Simulation summary

cubic cadmium(II) selenide (CdSe) (Fm-3m) | r²SCAN+rVV10 | bulk modulus B: 74 GPa; vs experiment: bulk modulus 74 GPa (6-coordinate, high-pressure phase)
hexagonal scandium(III) nitride (ScN) (P63mc), on the lattice of GaN | mBJ | calculated Eg^dir: 4.079 eV; vs experiment: unstrained ScN (rock-salt, Fm-3m): smallest direct gap 2.1 eV
CoPd (R-3m), -1.5% uniaxial strain along [0001], other dimensions held | PBEsol | D(E) averaged from about 0.2 eV below to about 0.2 eV above EF: 1.067 states/eV per atom | Fermi-surface average of vF: 3.588 10⁵ m/s | spin polarization P close to the Fermi level: -73.85 % | maximum local spin moment: 1.896 μ_B | ΔE vs. the undeformed cell: 3.821 meV atom⁻¹ | uniaxial stress (tension positive): -6.259 GPa; vs experiment: unstrained Co0.5Pd0.5 (alloy, Fm-3m): ordered moment 1.97 μB (for Co, magnetic diffuse neutron scattering)
tetragonal ErMn2AlAs (I4mm) | PBEsol | calculated E_gap: 0.00 eV
GeSi2 (P-3m1), +2.4% biaxial strain in the (0001) plane | PBEsol (remark: without LO-TO splitting) | highest optical phonon frequency at Γ: 481 cm^-1
Cr2O3 (R-3c), +1% biaxial strain in the (11-20) plane, other dimensions held | PBEsol (remark: doubtful) | reciprocal of the direction-averaged inverse hole effective mass: 2.589 m₀
TiZr3O8 (I4/mmm) | PBE (remark: doubtful) | reciprocal of the direction-averaged inverse hole effective mass: 0.675 m₀
orthorhombic Ni2InSb (Immm), at 8 GPa | PBE (remark: without LO-TO splitting) | highest optical phonon frequency at Γ: 164 cm^-1
rhombohedral Li2CuGaAs2 (R3m), at 10 GPa | PBE | D(E) averaged from about 0.2 eV below to about 0.2 eV above EF: 0.067 states/eV per atom
gallium monoarsenide (GaAs), -3% biaxial strain in the (001) plane | LDA | lowest zone-center optical phonon frequency (negative if imaginary): 278.2 cm^-1
K2NiF4-type dibarium stannate | RPBE (remark: without LO-TO splitting) | highest optical phonon frequency at Γ: 549 cm^-1
monoclinic Ni2Cu5 (C2/m), +3.6% biaxial strain in the (001) plane | CHGNet 0.3.0 (machine-learned potential) | volume: 11.6 Å3/atom
tetragonal KCu2BN2 (I4/mmm) | LDA | reciprocal of the direction-averaged inverse hole effective mass: 1.047 m₀
ScHf5 (P-62m) | LDA (remark: doubtful: it includes the strain energy of another functional's geometry) | E_form: 0.01 eV per atom
Si6GeSn5 (P3m1), -1% biaxial strain in the (0001) plane | PBEsol | ΔE vs. the undeformed cell: 2.513 meV atom⁻¹ | direction-averaged in-plane stress σip (positive for tension): -1.503 GPa
triclinic InGaAl2N4 (P1) | PBE+D3(BJ) | calculated E_gap: 1.68 eV
orthorhombic ordered Hf0.25Ti0.75Si (Pmmm), at 7.5 GPa | r2SCAN | distance from Hf to its farthest first-shell neighbor: 2.866 Å | ΔV/V: -5.102 %
AgAl (P-6m2), +1.6% uniaxial strain along [0001] | SevenNet-0 (machine-learned potential) | ΔE vs. the undeformed cell: 1.043 meV atom⁻¹ | uniaxial stress (tension positive): 1.209 GPa
rhombohedral RuCoSi4 (R-3m) | PBEsol | volume: 13.6 Å3/atom
VTa2NbS8 (Pmmm), -3% biaxial strain in the (001) plane, other dimensions held | RPBE | magnetization M: 0.08 Bohr magnetons per atom
trigonal WTiS3Se (P3m1) | rev-vdW-DF2 | E_form: -0.98 eV per atom
BaSr2MgGe2O8 (P-3m1), -4.5% biaxial strain in the (0001) plane | PBE | electron effective mass: 0.40 m₀
AlInGa2S6 (R3), +2.4% biaxial strain in the (0001) plane | r²SCANh | calculated Eg^dir: 2.092 eV
orthorhombic InGa2Al2P5 (Imm2) | revTPSS (remark: doubtful) | electron effective mass: 0.33 m₀
tetragonal BaPbZr2O6 (I4mm), +1% uniaxial strain along [100] | PBEsol (remark: doubtful) | electron effective mass: 0.57 m₀
tetragonal Li2CrSe2 (P-4m2) | r2SCAN | D(E) averaged from about 0.2 eV below to about 0.2 eV above EF: 0.411 states/eV per atom | spin polarization P close to the Fermi level: 100 % | maximum local spin moment: 3.485 μ_B
rhombohedral Li2MnV3O8 (R3m) | PBE | cell parameter a: 5.795 Å | lattice parameter c: 14.81 Å | ρ_calc: 4.044 g cm⁻³ | mean NN distance: 1.947 Å | minimum first-shell distance around V: 1.895 Å | distance from V to its farthest first-shell neighbor: 2.066 Å
monoclinic Hf3Zr2TiN6 (C2/m), +2.4% uniaxial strain along [001] | PBEsol | volume: 11.3 Å3/atom
NaCl (P63/mmc), started as P-62m | PET-OMat-S+D3(BJ) (machine-learned potential) | volume: 22.2 Å3/atom; vs experiment: NaCl (Fm-3m): volume 22.19 Å³/atom (diffraction)
Ga2AlP3 (P3m1), -1% biaxial strain in the (11-20) plane | PBE0@PBE | calculated Eg^dir: 3.335 eV
trigonal Cd3H4O5 (P-3m1) | LDA | volume: 10.0 Å3/atom
tetragonal lutetium orthotantalate (LuTaO4) (P-4m2) | MACE-MPA-0+D3(BJ) (machine-learned potential) | lowest zone-center optical phonon frequency (negative if imaginary): -91.75 cm^-1